Cs2TeCl6 (Fm-3m); DFT (PBE); theoretical smallest direct gap: 2.725 eV
vacancy-ordered double perovskite Rb2SnCl6 (Fm-3m), +3% uniaxial strain along [110]; HSE06 hybrid DFT; theoretical smallest direct gap: 3.834 eV [lab value: unstrained Rb2SnCl6 (Fm-3m): optical gap = 4.42 eV (powder, diffuse reflectance)]
silver copper oxide AgCuO (Cmme); GW (G0W0@PBE) (remark: doubtful: the step to a band edge, which was taken from another method's bands, may not hold here); theoretical smallest direct gap: 0.867 eV
Ba2H3NO6 (P-62m), +2% strain applied along the [0001] axis; GW (G0W0@PBE); theoretical smallest direct gap: 5.804 eV
indium monosulfide (R3m), fixed InSe cell; PBE+D3+SOC; theoretical smallest direct gap: 0.395 eV [lab value: unstrained InS (β, orthorhombic): smallest direct gap = 2.58 eV]
tungsten molybdenum oxide W2MoO9 (P-3m1), +1.5% strain applied along the [0001] axis; r2SCAN meta-GGA; theoretical smallest direct gap: 0.833 eV
ordered WSe1.75Te0.25 (P3m1); DFT (PBE); theoretical smallest direct gap: 1.191 eV
sellaite (magnesium fluoride), +2% biaxial strain parallel to (001); DFT (PBEsol); theoretical smallest direct gap: 6.592 eV [lab value: unstrained MgF2 (P42/mnm): band gap = 12.0 eV]
WSSe, two-dimensional crystal, +0.8% in-plane biaxial strain; GFN1-xTB (tight binding); theoretical smallest direct gap: 1.972 eV
MgZnO2 (R-3m), -1.5% biaxial strain in the (0001) plane; HSE06@PBE; theoretical smallest direct gap: 4.959 eV [lab value: MgZnO2 (alloy, P63mc): band gap = 4.5 eV (film)]
K2TaPO6 (Fm-3m); HSE06 hybrid DFT; theoretical smallest direct gap: 4.377 eV
lithium magnesium aluminum oxide LiMg6AlO8 (P4/mmm); DFT (PBE); theoretical smallest direct gap: 4.027 eV